MnNiSeS (Pmm2); rev-vdW-DF2; mean atomic volume: 17.2 Å3/atom
tetragonal WTa5Al2 (P-4m2); HSE; mean atomic volume: 17.0 Å3/atom
cubic BaMoO3; PET-MAD-S 1.6 (machine-learned potential); mean atomic volume: 13.2 Å3/atom
SrLi2Cu (Cmcm); SOGGA; mean atomic volume: 23.4 Å3/atom
rhombohedral Cs5AuAsP (R-3m), R-3m configuration, 0% heteroatomic pairs; HSE; mean atomic volume: 39.7 Å3/atom
LaAg2AlPb (I41/amd); GGA-PBEsol; mean atomic volume: 23.0 Å3/atom
orthorhombic Fe5PtPdNi (Imma); GGA-PBEsol; mean atomic volume: 12.2 Å3/atom
rhombohedral Ti2Nb2CrN5 (R-3m), R-3m configuration, 14% heteroatomic pairs; r²SCAN; mean atomic volume: 9.9 Å3/atom
orthorhombic AgAlO2, -1% biaxial strain parallel to (001); r²SCAN; mean atomic volume: 12.6 Å3/atom; vs lab value: unstrained AgAlO2 (Pna21): volume 12.73 Å³/atom (diffraction)
Ag2SnSe2Te (Cmc21), at 0.5 GPa; GAM; mean atomic volume: 32.6 Å3/atom
monoclinic MgCu2In2S5 (Cm); GGA-PBEsol; mean atomic volume: 21.3 Å3/atom
Ir2Pt2Cu3 (C2/m); PET-OMat-S (machine-learned potential); mean atomic volume: 13.9 Å3/atom